DFT results

When Au5Zn4Sn (space group P4/mmm) is calculated with DFT-PBEsol, the formation energy per atom is -0.18 eV per atom.

We ran PET-OMat-S (machine-learned potential) on CuHg2GaSe4 (space group Ama2) and found that its formation energy per atom is -0.32 eV per atom.

We ran DFT-PBEsol on FeIn5 (space group I4/mcm) and found that its formation energy per atom is 0.10 eV per atom.

Measurements on LaSb (Fm-3m) find a formation enthalpy of -261.1 kJ/mol, or -1.353 eV/atom (300 K, direct-reaction isoperibol calorimetry). We ran vdW-DF on LaSb (space group F-43m) (remark: doubtful: it includes the strain energy of another functional's geometry) and found that its formation energy per atom is -0.78 eV per atom.

When ordered Mg0.2Zn0.8S0.2Se0.8 (space group R3m) is calculated with DFT-PBEsol, the formation energy per atom is -0.78 eV per atom.

We ran DFT-r2SCAN on ScMoFe (space group Imma) (remark: doubtful: it includes the strain energy of another functional's geometry) and found that its formation energy per atom is 0.05 eV per atom.

We ran WC on In4Al2P5As (space group P3m1) (remark: doubtful: it includes the strain energy of another functional's geometry) and found that its formation energy per atom is -0.30 eV per atom.

When TiIrO3 (space group R3c) is calculated with DFT-PBEsol, the formation energy per atom is -1.73 eV per atom.

When SiGa (space group I-4m2) is calculated with PET-OMat-S (machine-learned potential), the formation energy per atom is 0.26 eV per atom.

When CaC4O4 (space group I41/amd) is calculated with DFT-r2SCAN, the formation energy per atom is -1.28 eV per atom.

We ran PET-OMAD-S (machine-learned potential) on Mg6Rh2Pt (space group P-3m1) and found that its formation energy per atom is -0.41 eV per atom.

When Pb5HgSe6 (space group C2/m) is calculated with vdW-DF (remark: doubtful: it includes the strain energy of another functional's geometry), the formation energy per atom is -0.54 eV per atom.

When TiTaCo3Ag (space group R3m) is calculated with DFT-HSE06 (remark: doubtful: it includes the strain energy of another functional's geometry), the formation energy per atom is 0.05 eV per atom.

We ran DFT-HSE06 on Hg2SnSiP4 (space group I-4) and found that its formation energy per atom is -0.06 eV per atom.

We ran DFT-HSE06 on La3Cu7Pd2 (space group R-3m) and found that its formation energy per atom is -0.30 eV per atom.

We ran DFT-PBEsol on CsAlCl2Br2 (space group R3m) and found that its formation energy per atom is -1.30 eV per atom.

We ran DFT (LDA) on V4Ni3 (space group P6/mmm) and found that its formation energy per atom is -0.20 eV per atom.

When ordered Ga0.2In0.8P0.4As0.6 (space group R3m) is calculated with PET-OMat-S (machine-learned potential), the formation energy per atom is -0.24 eV per atom.

When ordered Ga0.2In0.6Al0.2N (space group Imm2) is calculated with SevenNet-l3i5 (machine-learned potential), the formation energy per atom is -0.30 eV per atom.

When Ti3Mo (space group Cmcm) is calculated with PET-MAD-S 1.6 (machine-learned potential) (remark: doubtful: it relaxed to a cell whose proportions differ from the given one's by over 8%), the formation energy per atom is -0.06 eV per atom.

We ran vdW-DF-cx on Li2NiIn (space group F-43m) and found that its formation energy per atom is -0.15 eV per atom.

We ran TM on Si5C3 (space group P-4m2) (remark: doubtful: it includes the strain energy of another functional's geometry) and found that its formation energy per atom is 0.80 eV per atom.

When Sc4Rh3Cu (space group P4/mmm) is calculated with MACE-MPA-0 (machine-learned potential), the formation energy per atom is -0.83 eV per atom.

Experiment gives PtGa (P213) a formation enthalpy of -114.6 kJ/mol, or -0.5939 eV/atom (298 K, direct synthesis calorimetry). We ran SevenNet-l3i5 (machine-learned potential) on PtGa (space group R-3m) (remark: doubtful: it includes the strain energy of another functional's geometry) and found that its formation energy per atom is -0.51 eV per atom.

When GaAl4BP6 (space group Cm) is calculated with MS0 (remark: doubtful: it includes the strain energy of another functional's geometry), the formation energy per atom is -0.58 eV per atom.

We ran MACE-MPA-0 (machine-learned potential) on Ti4AlN3 (space group P63/mmc) and found that its formation energy per atom is -1.50 eV per atom.

We ran N12 on WAu3Ni (space group C2/c) (remark: doubtful: it includes the strain energy of another functional's geometry) and found that its formation energy per atom is 0.32 eV per atom.

When PtAgCuAl (space group Pmmm) is calculated with DFT-PBEsol, the formation energy per atom is -0.38 eV per atom.

We ran HSE06+D3(BJ) on AgAuS2 (space group C2/m) (remark: doubtful: it includes the strain energy of another functional's geometry) and found that its formation energy per atom is -0.09 eV per atom.

We ran r2SCAN+rVV10 on Hf2TiTe6 (space group C2/m) (remark: doubtful: it includes the strain energy of another functional's geometry) and found that its formation energy per atom is -0.91 eV per atom.

We ran r2SCAN+D4 on Cs2SrF4 (space group I4/mmm) and found that its formation energy per atom is -3.47 eV per atom.

We ran BEEF-vdW on B6P5As (space group Cm) (remark: doubtful: it includes the strain energy of another functional's geometry) and found that its formation energy per atom is -0.34 eV per atom.